Compound; Space group; Case; Theory; Remark; Result; measured
Zr2VC2N; No. 139; -; MACE-MPA-0 (machine-learned potential); -; "elastic stiffness c44 141.4 GPa; Poisson's ratio from the Hill-averaged bulk and shear moduli 0.233; polycrystalline longitudinal sound velocity 8.498 km s⁻¹; isotropic aggregate V_S 5.015 km s⁻¹; Debye characteristic temperature from elastic data 722.9 K"; -
Ta4InC2P; P-6m2; -; HSE06; -; "near-Fermi-level density of states (DOS, window half-width ≈ 0.2 eV) 0.343 states/eV per atom; Voigt–Reuss–Hill shear modulus 127.5 GPa; Young's modulus (Voigt–Reuss–Hill average) 318.8 GPa; elastic stiffness c11 363.2 GPa; elastic stiffness c12 96.53 GPa; elastic stiffness c13 164.7 GPa"; -
InGa2AlSb4; No. 160; -; PBEsol; -; "Voigt–Reuss–Hill shear modulus 26.52 GPa; Young's modulus (Voigt–Reuss–Hill average) 67.42 GPa; elastic stiffness c11 87.51 GPa; elastic stiffness c12 31.25 GPa; elastic stiffness c13 26.81 GPa; elastic stiffness c33 96.61 GPa"; -
CuAg2C3N3S3; No. 8; +1.2% isotropic strain within the (001) plane; r2SCAN; -; calculated band gap 2.3 eV; -
CaRh3GaGe; No. 187; -; WC; doubtful; near-Fermi-level density of states (DOS, window half-width ≈ 0.2 eV) 0.553 states/eV per atom; -
Ga4PAsSb2; R3m; at 3 GPa; r2SCAN+rVV10; -; average volume per atom 24 Å³ per atom; -
Zr2Ta3Ir; No. 166; -; r2SCAN; -; "phonon-induced electrical resistivity parallel to the basal plane at room temperature 20.78 μΩ·cm; c-axis electron-phonon resistivity at room temperature 14.66 μΩ·cm; electron-phonon coupling constant λ 0.202; electron mean free path (EMFP) at room temperature 14.37 nm"; -
SrSc2HfO6; R3; -; MACE-MPA-0 (machine-learned potential); -; lowest zone-center optical phonon frequency (negative if imaginary) 110.2 cm-1; -
TaAu2Cu; No. 123; -; mBEEF; -; average volume per atom 15 Å³ per atom; -
BaSrCa2Li; No. 123; -; PET-OMat-S (machine-learned potential); -; "elastic stiffness c44 5.75 GPa; Poisson's ratio from the Hill-averaged bulk and shear moduli 0.275; polycrystalline longitudinal sound velocity 3.153 km s⁻¹; isotropic aggregate V_S 1.757 km s⁻¹; Debye characteristic temperature from elastic data 161.4 K"; -
Na2AgTlBr6; R3; -; LDA; -; average volume per atom 27 Å³ per atom; -
BaSr3Te2Br4; No. 6; -; r2SCAN+D3(BJ); doubtful; m_e* 0.61 m_e; -
Ti3Rh2Pd; No. 123; -; SevenNet-0 (machine-learned potential); -; average volume per atom 15 Å³ per atom; -
Fe2CoNiPd4P4; No. 121; under +4.5% shear between [100] and [001]; LAK; -; near-Fermi-level density of states (DOS, window half-width ≈ 0.4 eV) 0.355 states/eV per atom; -
ZnVO3; Cmcm; -; LDA; -; "harmonic average of the effective mass of holes over crystal directions 7.482 m_e; largest atomic spin magnetic moment 0.970 Bohr magnetons"; -
Mo6PtAl; No. 200; -; PBEsol; -; "Poisson's ratio from the Hill-averaged bulk and shear moduli 0.292; polycrystalline longitudinal sound velocity 6.325 km s⁻¹; isotropic aggregate V_S 3.429 km s⁻¹; Debye characteristic temperature from elastic data 460.8 K"; -
Ti2TaV3C4; No. 5; -; r2SCAN+SOC; -; E_form -0.8 eV/atom; -
cuprite Cu2O; -; uniaxial strain ∥ [110]: +1.5%; PBEsol; -; calculated band gap 0.5 eV; unstrained Cu2O (cuprite, Pn-3m): band gap = 2.17 eV (single crystal, 1.2 K, optical absorption)
GeBi2Se4; R3m; -; r2SCAN+rVV10; -; average volume per atom 28 Å³ per atom; -
MgCu4P2; No. 136; -2.4% isotropic strain within the (001) plane; OFR2; -; near-Fermi-level density of states (DOS, window half-width ≈ 0.4 eV) 0.146 states/eV per atom; -
La2W4Si3GeC2; No. 107; -; r2SCAN; -; average volume per atom 17 Å³ per atom; -
MnCo2Sn3; No. 65; -; r2SCAN+rVV10; -; average volume per atom 17 Å³ per atom; -
Ga7As4Sb3; No. 160; -; HISS+SOC; -; calculated band gap 0.1 eV; -
Mo2Pb3Sb; No. 42; -; rSCAN; doubtful: it includes the strain energy of another functional's geometry; E_form 0.3 eV/atom; -